Computed values

[GGA-PBEsol] Al2PSb (R3m), at 2 GPa: cell parameter a = 4.065 Å, lattice parameter c = 20.07 Å, D_calc = 3.586 g/cm3, mean nearest-neighbour (NN) spacing = 2.428 Å, average Al-site bond length (4 nearest neighbors) = 2.501 Å
[r2SCAN+D3(BJ)] AlB4N3As2 (Cm), at 1 GPa: calculated direct gap Eg,dir = 1.552 eV
[PBE+D3(BJ)] antifluorite dilithium selenide: harmonic average of the effective mass of holes over crystal directions = 0.560 m_0, G_VRH = 29.38 GPa, E_VRH = 70.51 GPa, elastic stiffness c11 = 73.28 GPa, elastic stiffness c12 = 22.11 GPa
[RPBE] CdSe (cadmium(II) selenide) (Fm-3m) (remark: doubtful): density of states within about 0.2 eV of the Fermi energy = 0.160 states/eV per atom
[GGA-PBEsol] NbW2Mo (P4mm): ΔEf = -0.07 eV/atom
[r2SCAN+rVV10] TaNbC2 (Pm) (remark: doubtful: it includes the strain energy of another functional's geometry): ΔEf = -0.22 eV/atom
[GGA-PBE] SrO2 (I4/mmm): lowest zone-centre optic mode frequency (negative when imaginary) = -25.83 cm⁻¹
[CHGNet 0.3.0 (machine-learned potential)] Pd (Fm-3m): longitudinal wave speed cL in a polycrystal = 4.203 km/s, isotropic aggregate VS = 1.637 km/s, Debye temperature from elastic constants = 221.8 K; vs measured: longitudinal speed of sound = 4540 m/s (fcc, 293 K), transverse speed of sound = 1900 m/s, or 1.9 km/s (fcc), Debye temperature = 274 K (compiled low-temperature limit)
[GGA-PBE] Ni4MnAl3 (Im-3m): atomic volume = 12.1 A^3/atom
[GGA-PBEsol] TaMo4CN4 (P-6m2): density of states within about 0.2 eV of the Fermi energy = 0.414 states/eV per atom
[GGA-PBEsol] LiGaS2 (lithium gallium disulfide) (P-3m1): calculated band gap Eg = 1.38 eV; vs measured: LiGaS2 (Pna21): optical gap = 4.02 eV (at 80 K, from a Tauc plot of absorption, on a single crystal)
[GGA-PBEsol] Ba2RuTiO6 (P4/mmm): atomic volume = 12.5 A^3/atom
[GGA-PBEsol] YGa5Al2O12 (R3): calculated band gap Eg = 3.05 eV
[LDA] AlN (aluminium nitride), -0.75% biaxial strain in the (0001) plane: atomic volume = 10.0 A^3/atom; vs measured: unstrained AlN (P63mc): volume = 10.43 Å³/atom (diffraction)
[RPBE] Pb2ScVO6 (Amm2): electron effective mass m* = 1.46 m_0
[GGA-PBEsol] Ba2SrTi3O9 (Cmmm): atomic volume = 12.3 A^3/atom
[PBE+D3(BJ)] tetradymite-type Sb2SeTe2: atomic volume = 29.7 A^3/atom; vs measured: volume = 30.32 Å³/atom (302 K, diffraction)
[WC] Mg3Zn3S4Se2 (Cm) (remark: doubtful: it relaxed to a cell whose proportions differ from the given one's by over 8%): atomic volume = 17.7 A^3/atom
[r²SCAN] BaSrF2Cl2 (Imma), +0.75% uniaxial strain along [001]: harmonic average of the effective mass of holes over crystal directions = 1.731 m_0, strain energy = 0.103 meV per atom, uniaxial stress (tension positive) = 0.307 GPa
[GLLB-SC] SnGe3S2Se2 (Pm): electron effective mass m* = 0.40 m_0
[MACE-MPA-0 (machine-learned potential)] pyrochlore lutetium digermanate (Fd-3m): G_VRH = 115.4 GPa, E_VRH = 291.9 GPa, elastic stiffness c11 = 387.2 GPa, elastic stiffness c12 = 116.0 GPa, elastic stiffness c44 = 103.7 GPa, Poisson's ratio (Hill) = 0.264
[rSCAN] Fe2Co2Pt (I4mm): net magnetization = 1.93 μ_B/atom
[GGA-PBEsol] Hf2WTiO8 (Pm), -2.4% biaxial strain in the (001) plane: cell parameter a = 4.656 Å, cell length b = 2.998 Å, lattice parameter c = 9.806 Å, D_calc = 8.695 g/cm3, mean nearest-neighbour (NN) spacing = 1.984 Å, distance from tungsten to the closest atom in its first coordination shell = 1.908 Å
[GGA-PBEsol] beta-tin elemental silicon: longitudinal wave speed cL in a polycrystal = 7.692 km/s, isotropic aggregate VS = 4.048 km/s, Debye temperature from elastic constants = 546.0 K; vs measured: Si (Fd-3m): longitudinal speed of sound = 9101 m/s, transverse speed of sound = 5.35 km/s (298 K, isotropic average from elastic moduli); Si (cubic, Fd-3m): Debye temperature = 645 K (single crystal)
[GLLB-SC] MgCdZn2S4 (P3m1): harmonic average of the effective mass of holes over crystal directions = 0.621 m_0
[PET-OMat-S (machine-learned potential)] TiTaO4 (Pnc2) (remark: without LO-TO splitting): maximum zone-center phonon frequency (no LO-TO splitting) = 709 cm⁻¹
[GGA-PBE] CdZn3S2Se2 (P3m1), at 2 GPa: cell parameter a = 3.968 Å, lattice parameter c = 13.20 Å, D_calc = 4.898 g/cm3, mean nearest-neighbour (NN) spacing = 2.415 Å, distance from cadmium to the closest atom in its first coordination shell = 2.519 Å, first-shell Cd bond distance (max.) = 2.582 Å
[SevenNet-l3i5 (machine-learned potential)] Al2NP (P3m1), -0.5% biaxial strain in the (0001) plane: lowest zone-centre optic mode frequency (negative when imaginary) = 142.5 cm⁻¹
[GGA-PBEsol] Fe3Ni2 (Fmmm): net magnetization = 1.65 μ_B/atom; vs measured: Fe0.6Ni0.4 (alloy, Fm-3m): saturation moment per atom = 1.8 μB (experimental value quoted from Swartzendruber et al.)
[GGA-PBEsol] thiogallate-type cadmium aluminum sulfide, +2% biaxial strain in the (110) plane, other dimensions held: strain energy = 4.899 meV per atom, mean in-plane stress (negative in compression) = 1.857 GPa
[GGA-PBE] CdZn2Ga2O6 (R3m), on the lattice of CdZn2In2O6: calculated direct gap Eg,dir = 0.153 eV
[GGA-PBE] Zr10Al3Sb3 (P-62m), +1.2% biaxial strain in the (0001) plane: atomic volume = 22.2 A^3/atom